First-principles data

DySI (R-3m); DFT-PBE (remark: 4f levels left out); calculated minimum direct band gap 2.96 eV
VSb<sub>2</sub>O<sub>5</sub> (C2/c); DFT-PBE; calculated minimum direct band gap 1.18 eV
LiZnAl3P4 (Fmm2); r2SCANh; calculated minimum direct band gap 2.23 eV; density ρ 2.72 g/cm³
Na<sub>4</sub>SI<sub>2</sub> (I4/mmm); HSEsol; calculated minimum direct band gap 3.49 eV; calculated band gap in the presence of spin-orbit coupling 3.38 eV; density ρ 2.88 g/cm³; energy above the convex hull of competing phases 50 meV/atom
Ba<sub>2</sub>SiTe<sub>4</sub> (P2<sub>1</sub>/m); hybrid DFT (HSE06); calculated minimum direct band gap 1.92 eV
Na<sub>3</sub>NiCo<sub>2</sub>O<sub>6</sub> (C2/m); DFT (r2SCAN); calculated minimum direct band gap 0.47 eV
trirubidium phosphide (Fm-3m); hybrid DFT (HSE06); calculated minimum direct band gap 1.50 eV
BaBiScHfO<sub>6</sub> (F-43m); hybrid DFT (HSE06); calculated minimum direct band gap 2.13 eV
stangersite (SnGeS3) (P21/c); DFT-PBE; calculated minimum direct band gap 1.71 eV; vs lab value: band gap = 2.23 eV
HgCrF6 (R-3); DFT-PBE; calculated minimum direct band gap 0.17 eV
KCuF4 (I4/mcm); hybrid DFT (HSE06); calculated minimum direct band gap 4.17 eV
cubic perovskite barium metasilicate (Pm-3m); hybrid DFT (HSE06); calculated minimum direct band gap 3.16 eV
BaMg<sub>2</sub>BeSe<sub>4</sub> (Ama2); HSEsol; calculated minimum direct band gap 3.15 eV; density ρ 4.12 g/cm³; energy above the convex hull of competing phases 109 meV/atom
K<sub>3</sub>Au<sub>3</sub>Bi<sub>2</sub> (P-3m1); hybrid DFT (HSE06); calculated minimum direct band gap 2.08 eV
RhTeI (C2/m); hybrid DFT (HSE06); calculated minimum direct band gap 1.56 eV
beryllium silicon nitride (P2/m); DFT-PBE; calculated minimum direct band gap 4.09 eV
ordered In<sub>0.5</sub>Al<sub>0.5</sub>S (C2/c); DFT-PBE; calculated minimum direct band gap 1.35 eV
CaZn2N2 (P-3m1); hybrid DFT (HSE06); calculated minimum direct band gap 1.95 eV; vs lab value: band gap = 1.9 eV (crystalline CaZn2N2, powder, 300 K, optical absorption)
InOF (Fddd); hybrid DFT (HSE06); calculated minimum direct band gap 3.13 eV; density ρ 6.58 g/cm³; energy above the convex hull of competing phases -9 meV/atom; vs lab value: density = 6.6 g/cm³
chlorine monoxide (P-1); r2SCAN+D4; calculated minimum direct band gap 1.80 eV
Bi<sub>2</sub>ScGaO<sub>6</sub> (Cm); hybrid DFT (HSE06); calculated minimum direct band gap 3.83 eV
TlAlSe<sub>2</sub> (I4/mcm); r2SCAN+rVV10; calculated minimum direct band gap 0.84 eV
aluminium tantalate (I4<sub>1</sub>md); DFT (r2SCAN); calculated minimum direct band gap 3.22 eV
scheelite-type lutetium orthoarsenate; hybrid DFT (HSE06); calculated minimum direct band gap 5.93 eV; density ρ 7.72 g/cm³; energy above the convex hull of competing phases 20 meV/atom